Computed values

CsCaAt3 (P63/mmc); DFT (r2SCAN); unit-cell parameter a: 8.712 angstrom; c-axis length: 7.709 angstrom
AgAlSiS4 (I-4, No. 82), lead atom occupying an aluminum lattice site (Pb_Al), substitution level 1/5; DFT (LDA); net magnetic moment of the simulation cell (spin only): 0.920 μ_B; maximum site-projected spin moment: 0.151 μ_B
Li2O (Pnma), (001) surface, 14.6 Å film; GLLB-SC; calculated band gap: 7.25 eV; vs experimental value: bulk Li2O (Fm-3m): band gap = 8.0 eV
Fe2Pd6Cu (Fmmm, No. 69), (1 0 0)-oriented surface, 7.8 Å thick film; DFT (r2SCAN); DOS within ~0.2 eV of E_F: 0.580 states/eV per atom; spin polarization near the Fermi level: -40.82 %; maximum site-projected spin moment: 3.512 μ_B
Ta4Mo4Si4BC11 (P3m1); HSE12s; DOS within ~0.4 eV of E_F: 0.327 states/eV per atom
Y2RuFe3 (P63/mmc, No. 194), (10-10)-oriented surface, 4.4 Å thick film; hybrid DFT (HSE06); magnetic moment: 1.39 Bohr magnetons per atom
TlCu3S2 (C2/m), (110) surface, 10.9 Å film; DFT (r2SCAN); ionisation energy: 4.55 eV
In6PAs5 (R3, No. 146); MGGAC; calculated band gap: 1.19 eV
TaW4Mo4 (I4/mmm), (100) surface, 18.9 Å film; r²SCAN+SOC (remark: doubtful: it includes the strain energy of another functional's geometry); surface energy σ: 3.90 J m⁻²
Fe4Ir (I4/m, No. 87); hybrid DFT (HSE06); DOS within ~0.2 eV of E_F: 0.359 states/eV per atom; spin polarization near the Fermi level: -44.19 %; maximum site-projected spin moment: 3.077 μ_B
Au2ZnAt4 (P-42m, No. 111), mercury atom occupying a zinc lattice site (Hg_Zn), substitution level 1/4; hybrid DFT (HSE06); substitutional energy: 0.69 eV
CaCuO2 (Cmcm, No. 63), neutral copper monovacancy (V_Cu), pure-element reservoirs, 32-atom supercell; DFT (r2SCAN) (remark: doubtful); energy of formation: 1.04 eV
RbCa2Cl5 (Immm, No. 71), (1 0 0)-oriented surface, 6.3 Å thick film; DFT (PBEsol); surface energy σ: 0.33 J m⁻²
In8Ge2Sb4SeS (Amm2); hybrid DFT (HSE06) (remark: doubtful: it includes the strain energy of another functional's geometry); alloy formation enthalpy from the I-42m parent compounds In4GeSb2Se and In4GeSb2S: 0.883 meV atom⁻¹
elemental iron (Fe) (Fm-3m, No. 225), (1 1 1)-oriented surface, 11.8 Å thick film; DFT (PBEsol) (remark: doubtful); vacuum work function: 5.29 eV; vs experimental value: Fe (Im-3m): work function = 4.81 eV ((111) face)
ordered LaGa0.5Al2.5 (Amm2, No. 38), (0 1 0)-oriented surface, 16.5 Å thick film; DFT (PBEsol); vacuum work function: 3.56 eV
Rb2MnI6 (Fm-3m), (111) surface, 12.8 Å film; HISS; calculated band gap: 0.28 eV
Ti6V6MnCu2 (Fmmm, No. 69); HISS (remark: doubtful: it includes the strain energy of another functional's geometry); alloy formation enthalpy from the I4/mmm parent compounds Ti2V2Mn and Ti2V2Cu: 25.34 meV atom⁻¹
Cr3MnGa2 (P4mm, No. 99), tin atom occupying a gallium lattice site (Sn_Ga) (next to 6 Cr, 4 Ga and 4 Mn), substitution level 1/8; PET-MAD-S 1.6 (machine-learned potential); substitutional energy: 1.37 eV
Ir2AuSi2 (I4/mmm), (101) surface, 10.4 Å film; HISS+SOC; calculated band gap: 0.00 eV
SrPd2SnAs (Fmm2, No. 42); DFT (PBEsol); volume per atom: 21.3 A^3/atom
Ba2CaF6 (Immm, No. 71), (0 1 0)-oriented surface, 11.9 Å thick film; DFT (PBEsol); electron affinity: 2.89 eV
FeBi2F8 (C2/m, No. 12), (0 0 1)-oriented surface, 8.8 Å thick film; hybrid DFT (HSE06); magnetic moment: 0.36 Bohr magnetons per atom
LaYSbO2 (I4mm, No. 107), neutral boron at an interstitial site (B_i), supercell size: 25 atoms; DFT (r2SCAN); DOS within ~0.4 eV of E_F: 0.058 states/eV per atom